According to r2SCAN, rhombohedral TiV₄C₅ (space group R3̄m) has a mean density of states in a window of roughly ±0.2 eV centred on E_F of 0.397 states/eV per atom.
At the HSE06 level, rhombohedral ScTi₂N (space group R3̄m) (on the lattice of Ti2GaN) shows an elastic stiffness c13 of 124.6 GPa, an elastic stiffness c33 of 414.5 GPa, an elastic stiffness c44 of 43.73 GPa, a ν_VRH of 0.336, a polycrystalline longitudinal sound velocity of 7.886 km/s and a polycrystalline shear wave velocity of 3.919 km/s.
At the r2SCAN level, TiNbMoAl2 (space group P-1) (+2% uniaxial strain along [001]) shows a mean atomic volume of 16.2 Å³/atom.
According to B1WC, orthorhombic HgLi₂SiS₂Se₂ (space group Fmm2) has a computed VBM–CBM gap of 2.33 eV.
According to optPBE-vdW, triclinic PPbF₇ (space group P1̄) has an enthalpy of formation of -2.65 eV/atom.
According to PBEsol+DMFT, V2Mn (space group I4/mmm) has a highest long-lived on-site d-electron moment in the paramagnetic (PM) phase of 0.113 μB, a largest instantaneous d-shell magnetic moment of 1.874 μB and a quasiparticle mass renormalization of 1.232.
At the r2SCAN level, trigonal CaH₂O₂ (space group P3̄m1) shows a computed direct band gap of 5.024 eV.
At the PBEsol level, Ca3PbSn2O9 (space group P-3m1) shows a CBM effective mass of 0.16 mₑ.
At the HSE06 level, monoclinic FeO₂Cl (space group C2/m) shows a magnetization M of 0.00 μB/atom.
According to PET-OMat-S (machine-learned potential), Nb4RuCo4Ni (space group P4/mmm) has an enthalpy of formation of -0.05 eV/atom.
At the MACE-MPA-0+D3(BJ) (machine-learned potential) level, monoclinic C₁₄H₂₄Si₂ (space group C2/m) (at 2 GPa) shows a mean atomic volume of 9.1 Å³/atom. Experiment gives C14H24Si2 (C2/m) at ambient pressure a volume of 10.27 Å³/atom (173 K, diffraction).
According to r2SCAN, rhombohedral CuCo₃Nb₂ (space group R3̄m) has a bulk elastic modulus of 237 GPa.
According to LDA, AlB2-type titanium diboride has a mean density of states in a window of roughly ±0.2 eV centred on E_F of 0.127 states/eV per atom.
At the HSE06+BSE level, tetragonal MnMgRb₂F₆ (space group P4/mmm) (+0.5% biaxial strain in the (001) plane) (remark: not the ground state) shows an E_B of the lowest-lying direct exciton of 2.009 eV and a refractive index n at 589 nm with electron-hole interaction of 1.470.
According to PBEsol, monoclinic AlGaZn₂ (space group C2/m) (-2.4% biaxial strain in the (001) plane) has a mean atomic volume of 14.9 Å³/atom.
According to PBEsol, Al4InP2Sb3 (space group Imm2) (-0.75% uniaxial strain along [001]) has a CBM effective mass of 0.39 mₑ.